* Mo4 Ta1 [No. 139], manganese-for-molybdenum substitution (8-fold site), 1 in 20: DFT (r2SCAN) a 3.168 Å, lattice constant c 15.91 Å, doped-site bond distance d_avg, averaged over the 8 nearest neighbours 2.739 Å, volumetric strain based on volume per atom -0.502 %
* Ge1 N2 O1 Ti1 [No. 9]: DFT (r2SCAN) a 9.784 Å, b 5.996 Å, lattice constant c 5.242 Å
* indium monoantimonide, bismuth-for-antimony substitution, 1 in 16: DFT (r2SCAN) (remark: doubtful: the k-mesh, or the interpolation on it, may be too coarse) a 6.574 Å, volumetric strain based on volume per atom 0.897 %
* Ag6 Mg1 Y1 [No. 12]: DFT (r2SCAN) a 9.425 Å, b 4.211 Å, lattice constant c 8.455 Å
* 2H-YCuO2 [P63/mmc], Ge substituting for Cu, 1 in 8: DFT (r2SCAN) a 3.549 Å, lattice constant c 11.23 Å, doped-site bond distance d_avg, averaged over the 2 nearest neighbours 1.881 Å, volumetric strain based on volume per atom 0.047 %
* Nb4Co3 [P6/mmm]: DFT (r2SCAN) a 4.890 Å, lattice constant c 4.871 Å, calculated density 9.028 g/cm^3, average distance from each atom to its closest neighbor 2.541 Å, average distance between Co and its 12 nearest neighbours 2.662 Å
* ordered Mg₀.₂₅Zn₀.₇₅Te [No. 38], gold-for-zinc substitution (site 2 of 2), 1 in 12: DFT (r2SCAN) a 4.385 Å, b 8.704 Å, lattice constant c 12.54 Å, doped-site bond distance d_avg, averaged over the 4 nearest neighbours 2.743 Å, volumetric strain based on volume per atom 0.217 %
* NiAl2O4 [I41/amd]: DFT (PBEsol) a 5.706 Å, lattice constant c 8.068 Å
* Ir2 Mn1 Ta1 [No. 123], niobium-for-tantalum substitution, 1 in 8: DFT (PBEsol) a 3.871 Å, lattice constant c 3.767 Å, doped-site bond distance d_avg, averaged over the 12 nearest neighbours 2.711 Å, volumetric strain based on volume per atom -0.012 %
* Pt1 S2 Se2 V1 [No. 12]: r²SCAN+D3(BJ) a 12.39 Å, b 3.499 Å, lattice constant c 12.26 Å, calculated density 6.701 g/cm^3, average distance from each atom to its closest neighbor 2.392 Å, interaxial angle β in the conventional cell 119.1 °
* Mo2 Ru1 Se4 [No. 2]: hybrid DFT (HSE06) a 6.673 Å, b 6.679 Å, lattice constant c 6.796 Å
* digallium pentatelluride [No. 87]: DFT (PBEsol) a 7.876 Å, lattice constant c 6.810 Å [experiment: a = 7.913, c = 6.848 Å (tetragonal)]
* YIrAl4Si2 [P4/mmm], Ag substituting for Ir, 1 in 4: DFT (r2SCAN) a 4.218 Å, lattice constant c 8.015 Å, doped-site bond distance d_avg, averaged over the 8 nearest neighbours 2.580 Å, volumetric strain based on volume per atom 0.889 %
* O12 Re1 Sc6 [No. 148]: hybrid DFT (HSE06) a 9.235 Å, lattice constant c 8.691 Å [experiment: a = 9.248, c = 8.72 Å (single crystal, single-crystal X-ray diffraction)]
* As4 Ca2 Ni3 Ti1 [No. 21], tin-for-arsenic substitution (site 2 of 3), 1 in 12: DFT (PBEsol) a 5.783 Å, b 5.771 Å, lattice constant c 10.14 Å, doped-site bond distance d_avg, averaged over the 4 nearest neighbours 2.497 Å, volumetric strain based on volume per atom 1.349 %
* Ga2 Ru2 Sc1 [No. 127]: DFT (r2SCAN) a 7.074 Å, lattice constant c 3.023 Å
* Pb5 S1 Se2 Te2 [No. 71]: hybrid DFT (HSE06) a 4.427 Å, b 6.299 Å, lattice constant c 22.18 Å
* Ag3 Pd4 Te1 [No. 139]: DFT (r2SCAN) a 4.732 Å, lattice constant c 11.98 Å
* Ir1 Mg1 Na2 O4 [No. 10], nitrogen-for-oxygen substitution (6-fold site), 12.5% N: DFT (r2SCAN) a 5.254 Å, b 3.144 Å, lattice constant c 5.569 Å, doped-site bond distance d_avg, averaged over the 6 nearest neighbours 2.263 Å, volumetric strain based on volume per atom 1.573 %
* As1 S1 U1 [No. 139]: DFT (PBEsol) a 3.820 Å, lattice constant c 15.67 Å, calculated density 10.02 g/cm^3, average distance from each atom to its closest neighbor 2.714 Å, minimum atomic pair distance r_min 2.701 Å [experiment: As1 S1 U1 (PbFCl type, P4/nmm): density = 9.326 g/cm³ (X-ray diffraction)]
* ZrTe [P4/nmm]: r²SCAN+D3(BJ) a 3.776 Å, lattice constant c 7.042 Å, calculated density 7.238 g/cm^3, average distance from each atom to its closest neighbor 2.937 Å, average layer spacing d_avg 7.042 Å
* A15 V3Sb [Pm-3n], Ge substituting for Sb, 1 in 8: DFT (r2SCAN) a 4.886 Å, doped-site bond distance d_avg, averaged over the 12 nearest neighbours 2.667 Å, volumetric strain based on volume per atom -1.163 %
* As2 In6 N3 P1 [No. 8]: DFT (r2SCAN) a 14.42 Å, b 3.883 Å, lattice constant c 9.328 Å
* Ag2 B1 Pd6 [No. 225]: DFT (r2SCAN) a 8.096 Å, calculated density 10.83 g/cm^3, average distance from each atom to its closest neighbor 2.242 Å, minimum atomic pair distance r_min 2.065 Å